Simulation summary

BiS2 (C2/m), at 2 GPa by HSE06 hybrid DFT → atomic volume 23.2 Å³/atom
CuCd₂ScTe₄ (C2, monoclinic) by HSE06 hybrid DFT → mass density 5.311 g/cm3, mean nearest-neighbour distance 2.703 angstrom
Pb₄Hg₂S₅Se (P3m1, trigonal), on the lattice of Cd4Hg2S5Se by r2SCAN meta-GGA → mean nearest-neighbour distance 2.564 angstrom, average Pb-site bond length (4 nearest neighbors) 2.650 angstrom
Ti₅Cu₃Al₂ (P3m1, trigonal) by HSE06 hybrid DFT (remark: doubtful: it includes the strain energy of another functional's geometry) → enthalpy of formation -0.02 eV per atom
double perovskite Ba₂MgUO₆ by PBEsol+SOC → computed min. direct gap 1.753 eV
hcp Al (P63/mmc), +0.8% uniaxial strain along [0001] by r²SCAN+D3(BJ) (remark: doubtful: the k-mesh, or the interpolation on it, may be too coarse) → atomic volume 15.8 Å³/atom; vs experiment: unstrained Al (Fm-3m): volume 16.41 Å³/atom (diffraction)
Ba3SrGe2O6 (P-3m1) by GGA-PBEsol → atomic volume 18.2 Å³/atom
In₂Ga₂B₄AsP₇ (P1, triclinic), P1 order with 25% unlike pairs by r2SCAN meta-GGA → enthalpy of formation -0.17 eV per atom
zinc silicate-V, -1.5% biaxial strain in the (001) plane by GGA-PBEsol → atomic volume 9.8 Å³/atom; vs experiment: unstrained Zn2SiO4 (Imma): volume 9.90 Å³/atom (diffraction)
Ac₂HfN₂S₂ (I4/mmm, tetragonal) by HSE06 hybrid DFT → computed min. direct gap 2.047 eV, hole effective mass m_h* harmonically averaged over directions 0.376 m0
KRb2Pb2Cl8 (P-1) by PET-MAD-S 1.6 (machine-learned potential) → arithmetic mean of the Voigt and Reuss shear moduli 5.69 GPa, VRH Young's modulus 13.94 GPa, ν (Hill average) 0.226, longitudinal wave speed c_L in a polycrystal 2.429 km s⁻¹, polycrystalline transverse sound velocity 1.446 km s⁻¹, Θ_D (elastic) 136.4 K
C₆H₁₀INO₂ (P-1, triclinic) by HSE06+D3 → computed min. direct gap 5.070 eV
Pt₄Fe₄Ga (I4/mmm, tetragonal) by MACE-MPA-0 (machine-learned potential) → min. optical phonon freq. at Γ (imag. as negative) 87.24 cm-1
Pd₂AuIn (P4/mmm, tetragonal) by SCAN+rVV10 → atomic volume 16.2 Å³/atom
BeZnSeTe (P222₁, orthorhombic) by GGA-PBEsol → computed band gap 1.49 eV
CoPtNi₂Si₄ (Pm, monoclinic), -2% uniaxial strain along [100] by MS2 → N(E) within ~0.2 eV of E_F 0.261 states/eV per atom